DFT results

Calculations on NbTaAl$_2$O$_8$ [Cm, No. 8] ((010) in-plane biaxial strain of -2.4%) with SCAN yield a calculated VBM–CBM gap of 4.10 eV.
With hybrid DFT (HSE06), we obtain for GaIn$_7$TeSe$_7$ [P3m1, No. 156] a calculated VBM–CBM gap of 0.93 eV.
With DFT-PBE, we obtain for AlTlLa$_2$O$_6$ [P4/mmm, No. 123] a calculated VBM–CBM gap of 0.20 eV.
Calculations on TiGe [F-43m] (on the lattice of SnGe) with MS2 yield a calculated VBM–CBM gap of 0.43 eV.
Calculations on VMoTe$_2$Se$_2$ [P3m1, No. 156] with DFT (LDA) yield a calculated VBM–CBM gap of 0.00 eV.
Calculations on SnWO5 [Pmc21] with DFT (r2SCAN) yield a calculated VBM–CBM gap of 2.46 eV.
Experiment gives Cd0.25Zn0.75S (alloy, P63mc) a band gap of 3.2 eV (film, optical absorption). With DFT-PBE, we obtain for Zn$_3$CdS$_4$ [P3m1, No. 156] a calculated VBM–CBM gap of 1.50 eV.
With rev-vdW-DF2, we obtain for SnZnTe$_2$ [P-6m2, No. 187] (remark: doubtful) a calculated VBM–CBM gap of 0.23 eV.
Calculations on a sheet of WTaS$_4$ (under an in-plane biaxial strain of +4.5%) with DFT-PBEsol yield a calculated VBM–CBM gap of 0.00 eV.
Calculations on SnW$_2$TaSe$_8$ [Pmm2, No. 25] with optB88-vdW yield a calculated VBM–CBM gap of 0.00 eV.
Calculations on Ru$_3$TiO$_8$ [Immm, No. 71] ((001) in-plane biaxial strain of +1.6%) with DFT-PBE yield a calculated VBM–CBM gap of 0.00 eV.
Calculations on YBe$_2$N$_2$Cl [P-6m2, No. 187] with HSE06@PBE yield a calculated VBM–CBM gap of 2.36 eV.
With DFT-PBEsol, we obtain for GaInB$_2$N$_4$ [Pm, No. 6] a calculated VBM–CBM gap of 0.68 eV.
When unstrained CaTiO3 (orthorhombic perovskite, Pnma) is measured, the band gap is 3.46 eV. With GW (G₀W₀@PBE), we obtain for cubic calcium titanate [Pm-3m, No. 221] (+2% equibiaxial strain in (001), other strain components zero) a calculated VBM–CBM gap of 3.15 eV.
With DFT (LDA), we obtain for ZrSi$_5$N$_8$ [Pm, No. 6] a calculated VBM–CBM gap of 2.50 eV.
Calculations on NbNa$_2$NO$_6$ [R32, No. 155] with HSE06@PBE yield a calculated VBM–CBM gap of 3.69 eV.
With hybrid DFT (HSE06), we obtain for LaKGeO$_4$ [P4/nmm, No. 129] a calculated VBM–CBM gap of 3.19 eV.
Calculations on Sn$_4$Si$_4$C$_5$Ge$_3$ [P3m1, No. 156] (under 6 GPa pressure) with DFT (LDA) yield a calculated VBM–CBM gap of 0.00 eV.
With PBE+SOC, we obtain for Pb2CGe [R3m] a calculated VBM–CBM gap of 0.00 eV.
With LAK, we obtain for Sn$_2$Ag$_5$Pd [Pmm2, No. 25] ((100) in-plane biaxial strain of +3%) a calculated VBM–CBM gap of 0.00 eV.
In the lab, WS2 (P63/mmc) shows a band gap of 1.4 eV (2H, bulk, indirect). With GW (G₀W₀@PBE), we obtain for WS2 [P63/mmc] a calculated VBM–CBM gap of 1.28 eV.
Calculations on SnK$_2$Br$_3$I$_3$ [Fmm2, No. 42] with DFT (LDA) yield a calculated VBM–CBM gap of 0.00 eV.
With WC, we obtain for CoMnLi$_2$P$_2$ [P-4m2, No. 115] a calculated VBM–CBM gap of 0.00 eV.
With GLLB-SC, we obtain for ZrHf$_3$O$_8$ [Pmm2, No. 25] ((100) in-plane biaxial strain of +2.25%) a calculated VBM–CBM gap of 7.46 eV.